{"formula": "Sr3HfTiO7", "sg": "I4mm, tetragonal", "xc": "MACE-MPA-0 (machine-learned potential)", "volume [A^3/atom]": 14.2}
{"formula": "HfTi2VO8", "sg": "Imm2, orthorhombic", "xc": "r²SCAN", "volume [A^3/atom]": 10.8}
{"formula": "magnesium hafnate", "sg": "Cmce, orthorhombic", "xc": "GGA-PBE", "volume [A^3/atom]": 12.4}
{"formula": "TiRu3Al6", "sg": "Amm2, orthorhombic", "case": "-1% (010) biaxial strain", "xc": "GGA-PBEsol", "volume [A^3/atom]": 13.8}
{"formula": "normal spinel magnesium orthostannate", "sg": "Fd-3m, cubic", "xc": "PBEsol+D3(BJ)", "volume [A^3/atom]": 11.1}
{"formula": "ordered CdSe0.5Te0.5", "sg": "C222, orthorhombic", "case": "C222 site ordering", "xc": "GGA-PBEsol", "volume [A^3/atom]": 31.1}
{"formula": "MnRuCo2Sn2", "sg": "P-3m1, trigonal", "xc": "PET-OMat-S (machine-learned potential)", "volume [A^3/atom]": 14.8}
{"formula": "Sn3SiS8", "sg": "P-3m1", "xc": "PBE+D3(BJ)", "volume [A^3/atom]": 21.3}
{"formula": "NiCoSi4", "sg": "R-3m, rhombohedral", "case": "external pressure of 16 GPa", "xc": "SevenNet-l3i5 (machine-learned potential)", "volume [A^3/atom]": 12.1}
{"formula": "YSc2AlN4", "sg": "P2/m, monoclinic", "case": "-4.5% [010] uniaxial strain", "xc": "PET-OMAD-S (machine-learned potential)", "volume [A^3/atom]": 11.1}
{"formula": "rock-salt scandium phosphide", "case": "external pressure of 8 GPa", "xc": "MACE-MPA-0 (machine-learned potential)", "volume [A^3/atom]": 17.5, "lab value": "ScP (Fm-3m) at ambient pressure: volume 18.74 Å³/atom (diffraction)"}
{"formula": "delta2-molybdenum mononitride", "xc": "GGA-PBE", "volume [A^3/atom]": 10.2, "lab value": "MoN (P63mc): volume 10.01 Å³/atom (diffraction)"}